According to rev-vdW-DF2, Cu2SeBr2 (Pmmm) has a volume of 26.2 Å3/atom.

According to LDA, alpha-alane (AlH3) (-1.6% (0001) biaxial strain) has a lowest zone-centre optic mode frequency (negative when imaginary) of 270.8 1/cm.

According to LDA, ordered InP0.25As0.75 (Cmm2) has a volume of 26.9 Å3/atom.

According to PBE+D3(BJ), BiSbTe3 (Pmc2_1) has a calculated E_g of 0.35 eV.

According to MACE-MPA-0 (machine-learned potential), Sn3SSe2 (P-3m1) has a volume of 26.8 Å3/atom.

At the PBEsol level, a 2D sheet of MoS2 (strained +2% along both in-plane axes) shows an ionization potential of 5.89 eV.

According to r2SCAN, a sheet of Bi2GaSbTe6 (on the lattice of Bi2InSbTe6) has a hole effective mass (harmonic mean over directions) of 0.760 m_e.

According to TPSS, ordered ZnS0.5Se0.5 (P3m1) has a volume of 21.5 Å3/atom.

At the MACE-MPA-0 (machine-learned potential) level, SiGe (I-4m2) (+2% uniaxial strain along [110]) shows a volume of 21.9 Å3/atom.

According to r2SCAN, TaW3S2Se6 (Pm) (-0.75% uniaxial strain along [001]) has a DOS near E_F (about ±0.4 eV) of 0.234 states/eV per atom.

At the HSE06@PBE level, ordered AlP0.75As0.25 (Cm) shows a calculated E_g of 2.16 eV.

According to PBE, vacancy-ordered double perovskite Cs2SnCl6 (Fm-3m) has a volume of 34.4 Å3/atom. Measurements on it find a volume of 30.78 Å³/atom (diffraction).